compound; symmetry; case; method; remark; result; expt.
Sn; Pm-3m; -; GGA-PBE; doubtful; D(E) averaged from about 0.4 eV below to about 0.4 eV above EF 0.587 states/eV per atom; -
Ga8N5As3; P3m1; at the lattice parameters of Ga8N5P3; rev-vdW-DF2; -; D(E) averaged from about 0.4 eV below to about 0.4 eV above EF 0.213 states/eV per atom; -
Ru3RhAl4; P4/mmm; P4/mmm site ordering, fraction of unlike pairs = 33%; r²SCAN; doubtful; D(E) averaged from about 0.4 eV below to about 0.4 eV above EF 0.550 states/eV per atom; -
ZrPt3SSe7; P3m1; -; r2SCAN+D3(BJ)-ATM; -; D(E) averaged from about 0.4 eV below to about 0.4 eV above EF 0.159 states/eV per atom; -
ordered Ta0.5Nb0.5Co2; R-3m; (0001) plane strained biaxially by +4.5%, remaining dimensions unchanged; GGA-PBEsol; -; "D(E) averaged from about 0.4 eV below to about 0.4 eV above EF 1.614 states/eV per atom; spin polarization ratio near the Fermi energy -12.80 %; maximum atom-resolved spin moment 0.681 μ_B; average in-plane stress (tensile positive) 21.46 GPa"; -
RuCo2Pd2Si10; I4mm; under an applied pressure of 12 GPa; GGA-PBE; -; D(E) averaged from about 0.4 eV below to about 0.4 eV above EF 0.272 states/eV per atom; -
Zr3AlC2; P63/mmc; on the lattice of Nb3AlC2; GGA-PBE; -; D(E) averaged from about 0.4 eV below to about 0.4 eV above EF 0.378 states/eV per atom; -
Y3Ga8; Immm; -; GGA-PBEsol; -; D(E) averaged from about 0.4 eV below to about 0.4 eV above EF 0.297 states/eV per atom; -
MnFe4B2P; I4/mcm; -3% biaxial strain in the (100) plane; DFT-LDA; -; "D(E) averaged from about 0.4 eV below to about 0.4 eV above EF 1.104 states/eV per atom; spin polarization ratio near the Fermi energy -10.66 %; maximum atom-resolved spin moment 1.473 μ_B"; -
TiMo3Ge8; Pm; uniaxial strain ∥ [100]: -3%; AM05; -; D(E) averaged from about 0.4 eV below to about 0.4 eV above EF 0.375 states/eV per atom; -
ordered Ti1.5Zr0.5NbN3; P3m1; -; WC; -; D(E) averaged from about 0.4 eV below to about 0.4 eV above EF 0.428 states/eV per atom; -
RhCo; P-3m1; -; PW91; -; "D(E) averaged from about 0.4 eV below to about 0.4 eV above EF 1.288 states/eV per atom; maximum atom-resolved spin moment 1.730 μ_B"; -
La2Ba2CuO6; I4/mmm; -; GGA-PBE; doubtful; D(E) averaged from about 0.4 eV below to about 0.4 eV above EF 0.095 states/eV per atom; -
Fe3Sn; Fm-3m; without spin polarization; GGA-PBEsol; doubtful; D(E) averaged from about 0.4 eV below to about 0.4 eV above EF 2.484 states/eV per atom; -
RuPtCu2Al8; C222; -; GGA-PBE; -; D(E) averaged from about 0.4 eV below to about 0.4 eV above EF 0.429 states/eV per atom; -
W4CoP; P4/mcc; -; MS2; -; D(E) averaged from about 0.4 eV below to about 0.4 eV above EF 0.474 states/eV per atom; -
Sr3Fe2O5Br2; I4/mmm; -; PBE+D3(BJ); -; "D(E) averaged from about 0.4 eV below to about 0.4 eV above EF 0.338 states/eV per atom; spin polarization ratio near the Fermi energy -25.42 %; maximum atom-resolved spin moment 3.267 μ_B"; ordered moment 4.07 μB (for Fe, 2 K, neutron powder diffraction)
Hf2TiN3; C2/m; uniaxial strain ∥ [001]: -3%; WC; -; "D(E) averaged from about 0.4 eV below to about 0.4 eV above EF 0.332 states/eV per atom; energy difference ΔE with respect to the unstrained lattice 12.60 meV/atom; uniaxial tensile stress (negative in compression) -12.57 GPa"; -
ZrNb2N3; P-62m; at the lattice parameters of TaNb2N3; r²SCAN; -; D(E) averaged from about 0.4 eV below to about 0.4 eV above EF 0.318 states/eV per atom; -
ordered Zr0.25Ti0.75Si; P21/m; uniaxial ε_[010] = +2.25%, ε⊥ = 0; GGA-PBEsol; doubtful: the average over energy may be far from the value at the Fermi level itself, and can even change the other way; D(E) averaged from about 0.4 eV below to about 0.4 eV above EF 0.396 states/eV per atom; -
IrFe2Pt; P4/mmm; -; AM05; -; "D(E) averaged from about 0.4 eV below to about 0.4 eV above EF 0.945 states/eV per atom; maximum atom-resolved spin moment 2.732 μ_B"; FePt0.5Ir0.5 (alloy): ordered moment 3 μB (powder, for Fe, neutron diffraction)
Fe2Co3Ni3; Pmc21; +5.4% shear deformation between [001] and [010]; DFT-LDA; -; "D(E) averaged from about 0.4 eV below to about 0.4 eV above EF 1.018 states/eV per atom; spin polarization ratio near the Fermi energy -31.19 %; maximum atom-resolved spin moment 2.635 μ_B"; -
RuIr3Si8; C2/m; -; GGA-PBE; -; D(E) averaged from about 0.4 eV below to about 0.4 eV above EF 0.449 states/eV per atom; -
MgNi2AgGe2; Pmn21; +2.25% shear deformation between [100] and [010]; GGA-PBE; -; "D(E) averaged from about 0.4 eV below to about 0.4 eV above EF 0.406 states/eV per atom; energy difference ΔE with respect to the unstrained lattice 0.348 meV/atom; shear stress τ 0.283 GPa"; -
ordered TiNiGe0.25Si0.75; Pm; under an applied pressure of 16 GPa; GGA-PBEsol; -; D(E) averaged from about 0.4 eV below to about 0.4 eV above EF 0.470 states/eV per atom; -
LiCo6B4; P-6m2; on the lattice of LiCo6P4; WC; doubtful: a control may not isolate what it is meant to, or may not be quite as described; D(E) averaged from about 0.4 eV below to about 0.4 eV above EF 1.077 states/eV per atom; -
ordered SnSi1.5Ge0.5Sb4; Pm; -; r²SCAN; -; D(E) averaged from about 0.4 eV below to about 0.4 eV above EF 0.276 states/eV per atom; -
ZrMoSi4; P2; uniaxial strain ∥ [001]: -1.6%; GGA-PBEsol; -; D(E) averaged from about 0.4 eV below to about 0.4 eV above EF 0.318 states/eV per atom; -
K4P3; Cmcm; -; GGA-PBEsol; -; D(E) averaged from about 0.4 eV below to about 0.4 eV above EF 0.260 states/eV per atom; -
Ta4NbVC2N4; P3m1; -; GGA-PBE; -; D(E) averaged from about 0.4 eV below to about 0.4 eV above EF 0.425 states/eV per atom; -
ordered PtS0.5Se1.5; P1; -; optB88-vdW; doubtful: it relaxed to a cell whose proportions differ from the given one's by over 8%; "D(E) averaged from about 0.4 eV below to about 0.4 eV above EF 0.171 states/eV per atom; energy difference ΔE with respect to the Pm ordered configuration 0.395 meV/atom"; -
Cu3Se2Te; P3m1; +1% biaxial strain in the (0001) plane; RPBE; -; D(E) averaged from about 0.4 eV below to about 0.4 eV above EF 0.354 states/eV per atom; -